First-principles data

Crystal, Symmetry, System, Functional, Result, lab value
magnesium telluride, Fm3̄m, P3121 starting geometry, PET-MAD-S 1.6+D3(BJ) (machine-learned potential), Voigt–Reuss–Hill shear modulus 32.62 GPa; aggregate Young's modulus Y (VRH) 79.55 GPa; elastic tensor component C11 95.88 GPa; elastic tensor component C12 22.91 GPa; elastic tensor component C44 30.27 GPa; energy relative to the rock-salt phase 0.00 meV/atom, -
L12 Au3Ni, Pm-3m, -, SevenNet-0 (machine-learned potential), Voigt–Reuss–Hill shear modulus 14.04 GPa; aggregate Young's modulus Y (VRH) 40.81 GPa; elastic tensor component C11 166.4 GPa; elastic tensor component C12 134.0 GPa; elastic tensor component C44 12.75 GPa; polycrystalline Poisson's ratio ν (Hill average) 0.453, -
MnFeNi, Imm2, -, MEAM (force field), Voigt–Reuss–Hill shear modulus 54.95 GPa; aggregate Young's modulus Y (VRH) 148.2 GPa; polycrystalline Poisson's ratio ν (Hill average) 0.349; polycrystalline longitudinal sound velocity 5.454 km s⁻¹; transverse elastic wave velocity in the polycrystal 2.626 km s⁻¹; ΘD (elastic) 386.4 K, "MnFeNi (alloy, Fm-3m): shear modulus = 76.1 GPa (293 K)"
antifluorite magnesium stannide, -, -, GGA-PBEsol, Voigt–Reuss–Hill shear modulus 29.06 GPa; aggregate Young's modulus Y (VRH) 71.58 GPa; elastic tensor component C11 77.56 GPa; elastic tensor component C12 27.85 GPa; elastic tensor component C44 32.27 GPa; polycrystalline Poisson's ratio ν (Hill average) 0.231, "shear modulus = 34.2 GPa (single crystal, isotropic average of measured single-crystal elastic constants), C11 = 82.4 GPa, C12 = 20.8 GPa (300 K), C44 = 36.6 GPa"
Pb₃SSe₂, P3̄m1, -, MACE-MPA-0 (machine-learned potential), Voigt–Reuss–Hill shear modulus 22.41 GPa; aggregate Young's modulus Y (VRH) 57.71 GPa; elastic tensor component C11 73.36 GPa; elastic tensor component C12 26.47 GPa; elastic tensor component C13 35.66 GPa; elastic tensor component C33 64.79 GPa, -
Ca₂TiVO₆, P4/mmm, -, SevenNet-l3i5 (machine-learned potential), Voigt–Reuss–Hill shear modulus 70.88 GPa; aggregate Young's modulus Y (VRH) 187.0 GPa; elastic tensor component C11 251.4 GPa; elastic tensor component C12 150.9 GPa; elastic tensor component C13 119.9 GPa; elastic tensor component C33 264.4 GPa, -
SrCa6Pb, P4/mmm, -, SevenNet-0 (machine-learned potential), Voigt–Reuss–Hill shear modulus 6.18 GPa; aggregate Young's modulus Y (VRH) 16.61 GPa; elastic tensor component C11 21.67 GPa; elastic tensor component C12 14.97 GPa; elastic tensor component C13 15.16 GPa; elastic tensor component C33 26.01 GPa, -
NbN, I41md, -, GGA-PBEsol, Voigt–Reuss–Hill shear modulus 249.8 GPa; aggregate Young's modulus Y (VRH) 601.5 GPa; elastic tensor component C11 734.1 GPa; elastic tensor component C12 156.6 GPa; elastic tensor component C13 154.8 GPa, "NbN (hexagonal epsilon-NbN, P63/mmc): shear modulus = 200.5 GPa (ceramic, 300 K, ultrasonic interferometry); NbN (ε, hexagonal, P63/mmc): Young's modulus = 480 GPa"
Hf₃WO₈, P4̄m2, -, PET-OMat-S (machine-learned potential), Voigt–Reuss–Hill shear modulus 96.32 GPa; aggregate Young's modulus Y (VRH) 246.6 GPa; elastic tensor component C11 387.6 GPa; elastic tensor component C12 215.5 GPa; elastic tensor component C13 58.84 GPa; elastic tensor component C33 302.6 GPa, -
Ni₄SiGe₃, Cm, -, MACE-MPA-0 (machine-learned potential), Voigt–Reuss–Hill shear modulus 60.70 GPa; aggregate Young's modulus Y (VRH) 158.4 GPa, -
K₂AuF₅, Cmcm, -, SevenNet-l3i5+D3(BJ) (machine-learned potential), Voigt–Reuss–Hill shear modulus 4.32 GPa; aggregate Young's modulus Y (VRH) 12.19 GPa, -
HfZrNbN₃, I4mm, -, PET-MAD-S 1.6 (machine-learned potential), Voigt–Reuss–Hill shear modulus 115.3 GPa; aggregate Young's modulus Y (VRH) 295.3 GPa; elastic tensor component C11 405.6 GPa; elastic tensor component C12 208.1 GPa; elastic tensor component C13 90.67 GPa; elastic tensor component C33 439.1 GPa, -